Task: estimate the HSE06@PBE result for a (100)-oriented surface of RbAlO2 [Pna21] (8.5-Å-thick slab).
Answer: electron affinity 0.66 eV

Task: estimate the GGA-PBEsol result for a (10-10)-oriented surface of α-NiS [P63/mmc] (8.8-Å-thick slab).
Answer: surface energy 0.64 J/m²

Q: What does SevenNet-l3i5 (machine-learned potential) give for IrCuAl3 [P3m1]?
A: The volume is 15.4 Å³ per atom.

Q: What does PET-OMat-S (machine-learned potential) give for LaTi2TaO8 [I-4m2]?
A: The volume is 13.4 Å³ per atom.

Task: estimate the vdW-DF2 result for Cd2HfTiO6 [R3].
Answer: calculated band gap 2.19 eV

In the lab, MoS2 (2H monolayer, P63/mmc) shows an ionisation energy of 6.02 eV (monolayer, UPS).
Task: estimate the DFT-LDA result for a 2D slab of rhombohedral MoS2 (3 layers thick) (remark: doubtful).
Answer: ionization potential 5.36 eV

Task: estimate the GGA-PBE result for a film, in (110) orientation, of MgTiAgTl (about 10 Å thick, with indium in place of the outermost thallium).
Answer: mean distance to the nearest neighbour 2.857 Å, height between the outermost atoms 8.032 Å and distance from a replaced site to the nearest atom of the rest of the film 2.882 Å

Q: What does GGA-PBEsol give for a film, in (11-20) orientation, of MgZnO2 (approximately 8 Å thick, {110} in cubic notation, with copper replacing the outermost zinc)?
A: The largest spin moment on one atom is 0.538 μB.